Computed values

Calculations on YZnSn [P63mc, No. 186] (same cell size and shape as YAuSn) with PBE yield a calculated bandgap energy of 0.00 eV. With HSE06@PBE, we obtain for ilmenite-type MgGeO3 [R-3, No. 148] (external pressure of 12 GPa) a calculated bandgap energy of 6.36 eV. Experimentally, MgGeO3 (Pbca) at ambient pressure has an optical gap of 5.68 eV (polycrystal, 295 K, diffuse reflectance). With PBE, we obtain for L12 PtCu3 a calculated bandgap energy of 0.00 eV. Experiment gives it a band gap of 0 eV (ordered L1_2, metallic, no gap). Calculations on TaW7 [Im-3m, No. 229] with rVV10 yield a calculated bandgap energy of 0.00 eV. With GW (G0W0 from PBE), we obtain for ZnO [F-43m, No. 216] (+0.75% biaxial strain parallel to (001)) a calculated bandgap energy of 1.75 eV. In experiments on unstrained ZnO (zinc blende, F-43m), the band gap is 3.27 eV. Calculations on PdPt3 [Pm-3m] with r²SCAN yield a calculated bandgap energy of 0.00 eV. With PBEsol, we obtain for hexagonal ZnS (+3% biaxial strain parallel to (0001)) a calculated bandgap energy of 1.95 eV. As measured, unstrained ZnS (2H, P63mc) has a band gap of 3.91 eV (2 K, gap at Gamma). Calculations on NaSrAs [P-62m, No. 189] with HSE06@PBE yield a calculated bandgap energy of 1.65 eV. Calculations on rock salt CdSe with MS2 yield a calculated bandgap energy of 0.00 eV. In the lab, CdSe (hexagonal, P63mc) shows a band gap of 1.74 eV. With PBEsol, we obtain for AlBN2 [Cm] a calculated bandgap energy of 4.11 eV. Calculations on c-BN (+0.5% biaxial strain parallel to (111)) with HSE06@PBE yield a calculated bandgap energy of 5.84 eV. In experiments on unstrained BN (zincblende, F-43m), the band gap is 6.4 eV (300 K). With PBEsol, we obtain for tetragonal PbTiO3 [P4mm] a calculated bandgap energy of 1.65 eV. Calculations on Al3BN2P2 [P-4m2, No. 115] (uniaxially strained by +2.4% along [001]) with TPSS (remark: doubtful: the gap is so narrow that the bands may be crossed or inverted) yield a calculated bandgap energy of 0.13 eV. Calculations on zinc blende InP (external pressure of 2 GPa) with GW (G0W0 from PBE) yield a calculated bandgap energy of 1.46 eV. Experimentally, InP (sphalerite, F-43m) at ambient pressure has a band gap of 1.35 eV (at Γ). With HSE06, we obtain for YAgO2 [P63/mmc] a calculated bandgap energy of 3.71 eV. Calculations on chalcopyrite NaPN2 [I-42d, No. 122] (+4.5% biaxial strain parallel to (001)) with GW (G0W0 from PBE) yield a calculated bandgap energy of 6.08 eV.